MS-B86bl run on cubic ZrPt3, -1.5% biaxial strain in the (001) plane finished: V/N = 15.8 A^3/atom; vs lab value: unstrained ZrPt3 (Pm-3m): volume 15.88 Å³/atom (diffraction)
MACE-MPA-0+D3(BJ) (machine-learned potential) run on ZrTiHfS6 (zirconium titanium hafnium sulfide) in Cm finished: V/N = 21.0 A^3/atom
SevenNet-0 (machine-learned potential) run on Mg2CdZnTe4 (magnesium cadmium zinc telluride) in P-4m2, at 3 GPa finished: V/N = 31.3 A^3/atom
SevenNet-l3i5 (machine-learned potential) run on CaCuP (calcium copper phosphide) in P63/mmc finished: V/N = 18.6 A^3/atom
GFN1-xTB (tight binding) run on TiSi3C4 in Amm2 finished: V/N = 11.3 A^3/atom
PET-MAD-S 1.6 (machine-learned potential) run on ZnCd3SeTe3 in Pmm2 finished: V/N = 31.8 A^3/atom
r2SCAN+D3(BJ) run on GeN in Pnnm finished: V/N = 14.5 A^3/atom
rev-vdW-DF2 run on MgRh2O6 in P-31m finished: V/N = 10.6 A^3/atom